| Crystal | Symmetry | System | Theory | Remark | Result | observed |
|---|---|---|---|---|---|---|
| rock-salt PbSe | - | - | r²SCAN | - | bulk modulus K 52 GPa | bulk modulus = 47.9 GPa (rock salt, 298 K, high-pressure neutron powder diffraction) |
| As2Se2S | C2/m | - | HSE06+D3 | - | computed direct band gap 1.18 eV; computed band gap with SOC 1.09 eV; mass per unit volume 5.18 g/cm^3; decomposition energy (negative if stable) 28 meV/atom | As2Se2S (amorphous): optical gap = 1.62 eV (298 K, glass; edge at 15% transmission, 0.178 cm thick (absorption about 8 cm-1), optical transmission) |
| BiAl(BO3)2 | C2, no. 5 | - | PBE0 | - | high-frequency relative permittivity 2.73; lowest zone-centre optical mode frequency 111 cm-1; highest zone-centre phonon wavenumber with the longitudinal-optical (LO) correction 1519 cm-1 | - |
| stannite CuZn2InS4 | - | temperature: 300, mass of: S, mass: 79.0 | Boltzmann equation in the hybrid HSE06, with S's mass set to 79 | - | direction-averaged lattice thermal conductivity κ_lat at room temperature from the HSE06 phonon BTE with one element's atomic mass altered 9.06 W m⁻¹ K⁻¹; κ_L along the highest-κ_L direction with one element's mass modified (BTE, HSE06, 300 K) 9.09 W m⁻¹ K⁻¹; smallest eigenvalue of κ_lat (HSE06, phonon BTE, T = 300 K, one element's mass altered) 9.01 W m⁻¹ K⁻¹; ratio of maximum to minimum directional lattice thermal conductivity at room temperature from the Boltzmann transport equation with HSE06 and a modified atomic mass for one element 1.01; directionally averaged lattice thermal conductivity of the isotopically pure crystal at room temperature from the Boltzmann transport equation using HSE06, with an altered atomic mass for one element 9.14 W m⁻¹ K⁻¹; phonon ⟨Γ/ω⟩ at room temperature (HSE06, BTE, modified mass for one element) 1.55 % | - |
| ScMn6Ge6 | P6/mmm, no. 191 | (0001) surface | r²SCAN | - | E_surf 1.57 J/m2 | - |
| HfNi2Al5 | I4/mmm, no. 139 | - | r2SCAN+rVV10 | - | mass per unit volume 6.30 g/cm^3; decomposition energy (negative if stable) 9 meV/atom; cohesive energy 4.98 eV per atom; Fermi-level density of states 0.28 per eV per atom | - |
| Ti5Al2CN2 | R3m, no. 160 | - | r²SCAN | - | bulk modulus K 174 GPa | - |
| Mg2GeSiN4 | Pc, no. 7 | - | r2SCAN+rVV10 with independent particles and HSE06's gap, at 589 nm | - | Δn at 589 nm (for hν < direct E_g) 0.022; sub-direct-gap refractive index n(589 nm) 2.07 | - |
| perovskite SrSnO3 | Pnma, no. 62 | temperature: 300, carriers: electrons, doping: 19 | r²SCAN | - | AMSET n-type PF_best/PF_worst at room temperature and the optimal doping for the best axis 1.1; maximum figure of merit zT under electron doping at room temperature using an assumed lattice thermal conductivity 0.08; CBM deformation potential E_def 8.8 eV; ε_∞ used in AMSET 4.0; static dielectric constant used in AMSET 15.9 | - |
| NaTlO2 | R-3m, no. 166 | - | r2SCAN with the gap of HSE06, with independent particles | - | k_film(365 nm) 0.40; film RI at 365 nm 2.44 | - |
| Cu2ZnSiTe2S2 | C2, no. 5 | - | HSE | with a line 92% as strong at 429 cm⁻¹ | ν (strongest IR line, HSE06) 481 cm-1 | - |
| RhSbSe | P213, no. 198 | - | DD-r2SCANH with spin-orbit coupling | - | E_g^dir − E_g (DD-r2SCANH) 0.36 eV | - |
| Sc3IrAg2 | Cmmm | - | r²SCAN | - | mass per unit volume 8.02 g/cm^3; decomposition energy (negative if stable) 9 meV/atom; cohesive energy 4.72 eV per atom; Fermi-level density of states 0.59 per eV per atom | - |
| CuBeGaSe3 | Cc, no. 9 | - | r²SCAN | - | formation energy -0.67 eV per atom | - |
| DyRuB2 | Pnma, no. 62 | - | r2SCAN with the coupling to phonons | - | electronic heat capacity coefficient γ_el (r2SCAN functional) 13.79 mJ/(mol K²) | - |
| Mg6FeO8 | Fm-3m | - | r2SCAN+U | - | formation energy -2.71 eV per atom | - |